Simulation summary

Formula, Space group, Case, Theory, Remark, Result, measured
EuGa₄Al₈, "I4/mmm, No. 139", -, PBE+U, -, lattice parameter along the a axis 9.269 angstrom; lattice parameter c 5.702 angstrom, -
Cd₆SeSTe₄, "C222, No. 21", -, PBE, -, E_form -0.50 eV atom⁻¹, -
rorisite (CaFCl), "P4/nmm, No. 129", -, SevenNet-l3i5 (machine-learned potential), -, elastic modulus C44 27.20 GPa; polycrystalline Poisson's ratio ν (Hill average) 0.290; longitudinal wave velocity of the polycrystalline aggregate 5.003 km/s; polycrystalline shear wave velocity 2.723 km/s; Θ_D (elastic) 346.5 K, -
GaSe, -, "sheet, +1.6% uniaxial strain along a shortest lattice vector, other dimensions held", PET-MAD-S 1.6+D3(BJ) (machine-learned potential), -, "strain energy per atom 1.885 meV atom⁻¹; σ_2D (uniaxial, tensile positive) 1.210 N/m", -
Mn₂Fe₃Co₃, "Pmm2, No. 25", "uniaxial [100] strain of +3.6%, laterally clamped", r2SCAN, -, mean density of states in a window of roughly ±0.2 eV centred on E_F 0.936 states/eV per atom; spin polarization near the Fermi level -53.51 %; largest local spin magnetic moment μ_spin 3.042 μ_B, -
InGa₂Al₃Sb₆, "Cm, No. 8", -, PBEsol, -, atomic volume 29.9 Å3/atom, -
TiGeO4, P-421m, -, AM05, -, atomic volume 10.1 Å3/atom, -
Pt₄Ni₄Ge₃Si₅, "Pm, No. 6", +1.2% [010] uniaxial strain, PBEsol, -, largest Ni–ligand distance in the first coordination shell 2.878 angstrom; average transverse strain -0.463 %, -
PtPd₃Ge₂Si₂, "Amm2, No. 38", -, PBE, -, atomic volume 15.4 Å3/atom, -
perovskite-type Mn4C, Pm-3m, -2% biaxial strain in the (111) plane, PBE, doubtful, lattice parameter along the a axis 3.741 angstrom; theoretical density 7.359 g/cm³; average nearest-neighbour interatomic distance 2.019 angstrom; minimum distance from Mn to its nearest neighbors 1.870 angstrom; largest Mn–ligand distance in the first coordination shell 2.675 angstrom; lattice strain perpendicular to the (111) planes 1.431 %, unstrained Mn4C (Pm-3m): a = 3.873 Å (X-ray powder diffraction)
AuYS2, P3m1, -, SevenNet-0 (machine-learned potential), doubtful: it includes the strain energy of another functional's geometry, E_form -1.09 eV atom⁻¹, -
Ba₂RuPbO₆, "P4/mmm, No. 123", -, PBEsol, -, atomic volume 14.5 Å3/atom, -